PBEsol predicts that ZnCdSSe (Cm) (+1% biaxial strain in the (001) plane) has a volume of 24 Å³ per atom.
r²SCAN predicts that ScAuS₂ (R3̄m) has a volume of 23 Å³ per atom.
vdW-DF-cx gives L10 NbIr (-0.8% biaxial strain in the (110) plane) a volume of 16 Å³ per atom. In the lab, unstrained NbIr (P4/mmm) shows a volume of 15.65 Å³/atom (diffraction).
HISS predicts that Ba₂CdGa₂O₆ (C2/m) has a volume of 16 Å³ per atom.
GFN1-xTB (tight binding) gives Ga2AlPAs2 (I-4m2) a volume of 23 Å³ per atom.
r²SCAN gives Sc2ZnAl (P4/mmm) a volume of 19 Å³ per atom.
SevenNet-l3i5 (machine-learned potential) predicts that LaAgGa₂Al (Imm2) has a volume of 21 Å³ per atom.
MS1 gives MgRuPd₂ (P4/mmm) a volume of 15 Å³ per atom.
PBEsol predicts that AgBi₃S₆ (P1̄) (+1.6% uniaxial strain along [010]) has a volume of 24 Å³ per atom.
PBEsol predicts that LaCN₂F (Cmcm) has a volume of 13 Å³ per atom.
LDA gives Cs₂SnCl₂I₂ (I4/mmm) (-0.8% biaxial strain in the (100) plane) a volume of 38 Å³ per atom.
r²SCAN predicts that Na3Cu2AuC6 (C2/m) has a volume of 17 Å³ per atom.
HSE06 gives MnTiF6 (R-3) a volume of 16 Å³ per atom.
HSE06 gives beta-TeO₃ a volume of 11 Å³ per atom. Experiment gives it a volume of 11.35 Å³/atom (diffraction).
HSE12s predicts that BiTe2 (C2/m) has a volume of 36 Å³ per atom.
HSE06 predicts that Ba₂SeH₂ (P3̄m1) (at 8 GPa) has a volume of 23 Å³ per atom.
r²SCAN predicts that KSeO₂F (P2₁/m) has a volume of 18 Å³ per atom.
r2SCAN-L gives Ba₃Y₂S₆ (I4/mmm) a volume of 30 Å³ per atom.
r²SCAN gives LaAuMn₂ (R3m) (remark: not the ground state) a volume of 23 Å³ per atom.
MS1 gives NaBaScWO6 (F-43m) a volume of 13 Å³ per atom.
SevenNet-0 (machine-learned potential) gives Ba8NiPt3 (R-3m) a volume of 49 Å³ per atom.
r²SCAN predicts that CaPb₃Se₄ (Cmmm) has a volume of 29 Å³ per atom.
PBEsol gives AgGaO₂ (I4̄2d) (-2.4% uniaxial strain along [110]) a volume of 13 Å³ per atom. In the lab, unstrained AgGaO2 (Pna21) shows a volume of 13.59 Å³/atom (293 K, diffraction).
optB88-vdW gives LiCuAl₂Te₄ (I4̄) a volume of 29 Å³ per atom.